## C4H12I4N2 [P-1], at 9 GPa
GW (G0W0 from r2SCAN) results
calculated band gap: 3.1 eV

## TaAs2 [C2/m], +1.5% shear strain between [010] and [001]
HSE results
calculated band gap: 0.0 eV

## SnPt3S8 [C2/m, #12], (100) biaxial strain, ε∥ = +2.4%, ε⊥ = 0
HSE results
calculated band gap: 1.4 eV

## NiAs-type magnesium telluride, uniaxially strained by +2% along [11-20], zero transverse strain
LC-ωPBE results
calculated band gap: 5.7 eV
lab value: unstrained MgTe (phase not stated): band gap = 3.5 eV (approximate)

## BaFeGeO6 [P312, #149]
TASK results
calculated band gap: 0.0 eV

## TaPtS3Se [P3m1, #156]
rVV10 results
calculated band gap: 0.0 eV

## β-magnesium molybdate
r2SCANh results
calculated band gap: 5.1 eV
lab value: optical gap = 4.97 eV (the energy at which the edge's Urbach tails converge, from 100 to 500 K, by optical absorption, on a single crystal)

## SrAg2SiO3Se [P1, #1]
DFT-LDA results
calculated band gap: 0.9 eV

## AlIn2Se3 [P1, #1], uniaxially strained by +3.6% along [010], zero transverse strain
sX-LDA results
calculated band gap: 1.1 eV

## Mn2Rh3Sb [P-3m1, #164], (0001) in-plane biaxial strain of +3%
DFT-LDA results
calculated band gap: 0.0 eV

## ordered Ba0.5Sr0.5NiRh2In4 [P2/m, #10]
HSE results
calculated band gap: 0.0 eV

## ordered CuZn0.5Cd0.5GaS3 [P1, #1], (001) in-plane biaxial strain of +2.4%
HSE results
calculated band gap: 1.5 eV

## TaRh5 [Cmmm]
GGA-PBEsol results
calculated band gap: 0.0 eV

## FePt3 [I4/mmm, #139], (001) in-plane biaxial strain of -1.5%
HSE results
calculated band gap: 0.0 eV

## In2Si2O7 (indium disilicate) [C2/m, #12], +1% uniaxial deformation along [001]
r2SCAN+D3(BJ) results
calculated band gap: 3.6 eV

## ZrTiV3Ni [R3m]
GGA-PBEsol results
calculated band gap: 0.0 eV

## Rb2GeSb2 [Ibam, #72], in the Rb2SnSb2 lattice
DD-RSH-CAM results
calculated band gap: 1.2 eV

## rock-salt gallium phosphide
LDA+SOC results
calculated band gap: 0.0 eV
lab value: GaP (phase not stated): band gap = 2.3 eV (indirect, approximate)

## HfCoPdIn [P4/nmm, #129]
GGA-PBEsol results
calculated band gap: 0.0 eV

## Mo2NbSnS8 [Amm2, #38], -1.6% uniaxial deformation along [001]
HSE06+D3(BJ) results
calculated band gap: 0.0 eV

## NbMnFeGa [P-43m, #215]
PBEsol+DMFT results
calculated band gap: 0.0 eV

## LaGaN2 [P3121], -1.2% uniaxial strain along [0001]
GGA-PBEsol results
calculated band gap: 2.7 eV

## ordered Fr4Zr0.5Ti0.5Te4 [Amm2, #38]
GGA-PBEsol results
calculated band gap: 1.7 eV

## Cu4Si [I4/m, #87]
HSE results
calculated band gap: 0.0 eV

## C14H10N4O4 [P-1, #2], at a pressure of 1 GPa
HSE06+D3 results
calculated band gap: 4.2 eV

## Ag2InSeS2 [Cc, #9], (001) in-plane biaxial strain of +3%
GGA-PBEsol results
calculated band gap: 0.0 eV

## CuAlSe2 (copper aluminum diselenide) [R3m, #160]
PBE0 results
calculated band gap: 0.9 eV
lab value: CuAlSe2 (chalcopyrite, I-42d): band gap = 2.67 eV

## BaAg2TlSe4 [I-42m]
r2SCAN+SOC results
calculated band gap: 0.0 eV

## ordered ZrS0.5Se1.25Te0.25 [P3m1, #156], (0001) in-plane biaxial strain of -0.75%
rev-vdW-DF2 results
calculated band gap: 0.0 eV

## CrNi2Al3 [P4/mmm, #123], (001) biaxial strain, ε∥ = +2%, ε⊥ = 0
BEEF-vdW results
remark: not the ground state
calculated band gap: 0.0 eV

## Nb4Au [Fmmm, #69]
GGA-PBEsol results
calculated band gap: 0.0 eV

## C6H14O5 [C2, #5], at a pressure of 6 GPa
rVV10 results
calculated band gap: 5.9 eV